In₃Al₃Sb₂As₄ (#156) was studied in MACE-MPA-0 (machine-learned potential) (remark: without LO-TO splitting), where its top zone-centre optical mode equals 337 cm-1.

Li7Pt2 (P-31m) was studied in PBEsol (remark: without LO-TO splitting), where its top zone-centre optical mode equals 441 cm-1.

Within rVV10, XeC₂O₄F₂ (#12) (at 1 GPa) (remark: without LO-TO splitting) is found to have a top zone-centre optical mode of 2282 cm-1.

Within EAM (force field), FeW₃ (#225) (remark: without LO-TO splitting) is found to have a top zone-centre optical mode of 228 cm-1.

Ca₃Cu₂Hg₂P₄ (#164) was studied in PET-OMAD-S (machine-learned potential) (remark: without LO-TO splitting), where its top zone-centre optical mode equals 265 cm-1.

Within MACE-MPA-0 (machine-learned potential), Ba₃P₂O₂Se₆ (#164) (remark: without LO-TO splitting) is found to have a top zone-centre optical mode of 1005 cm-1.

Ca₄V₃O₁₀ (#139) was studied in SevenNet-0 (machine-learned potential) (remark: without LO-TO splitting), where its top zone-centre optical mode equals 668 cm-1.

ScCN₂F (#63) was studied in SevenNet-0 (machine-learned potential) (remark: without LO-TO splitting), where its top zone-centre optical mode equals 2072 cm-1.

scheelite-type NaO4I (I41/a) was studied in PBEsol (remark: without LO-TO splitting), where its top zone-centre optical mode equals 812 cm-1. When NaO4I (I41/a) is measured, the highest zone-centre phonon is 847.3 cm⁻¹ (powder, 293 K, Raman).

C₁₀H₂Cl₂O₂S₂ (#14) was studied in rVV10 (remark: without LO-TO splitting), where its top zone-centre optical mode equals 3162 cm-1.

Within PBEsol, LuGeSi (#63) (remark: without LO-TO splitting) is found to have a top zone-centre optical mode of 414 cm-1.

IrPd5Si3 (I-4m2) was studied in HSE06 (remark: without LO-TO splitting), where its top zone-centre optical mode equals 400 cm-1.